DFT results

With HSE06, we obtain for In2GaP2As (Cm) a computed band gap of 1.23 eV.
In the lab, Sb2O3 (senarmontite, Fd-3m) at ambient pressure shows a band gap of 4.2 eV. Calculations on Sb2O3 (P21/m) (at 6 GPa) with r²SCAN+D3(BJ) yield a computed band gap of 2.63 eV.
In the lab, CaAl2S4 (Fddd) shows an optical gap of 4.83 eV (at 13 K, by optical absorption, on a single crystal). With HSEsol, we obtain for tetragonal calcium thioaluminate (I422) (uniaxial strain ∥ [100]: -0.8%) a computed band gap of 4.42 eV.
With LDA, we obtain for orthorhombic Be₃ZnTe₃S (Imm2) (ordered Cm structure with 42% unlike-atom pairs) a computed band gap of 1.64 eV.
Calculations on tetragonal Nb₂MoCu (P4/mmm) with r²SCAN+rVV10 yield a computed band gap of 0.00 eV.
Calculations on orthorhombic Tl₂Al₃P₃S₃ (Pmm2) with N12-SX yield a computed band gap of 1.74 eV.
With HSE06+D3(BJ), we obtain for CSe2 (Cmce) (at 3 GPa) a computed band gap of 1.85 eV.
Calculations on Mg2BeCd3Te6 (P3m1) with TASK yield a computed band gap of 2.42 eV.
Experiment gives V5Si3 (I4/mcm) a band gap of 0 eV (metallic, no gap). With PBEsol, we obtain for W5Si3-type pentavanadium trisilicide a computed band gap of 0.00 eV.
With HISS+SOC, we obtain for rhombohedral PtIn₂GeO₆ (R3) (uniaxial strain ∥ [0001]: +3.6%) a computed band gap of 1.16 eV.
Calculations on MgZn2Hg2Te5 (Cm) with r2SCAN yield a computed band gap of 0.90 eV.
Calculations on tetragonal TiCoCu (I4mm) with TPSS yield a computed band gap of 0.00 eV.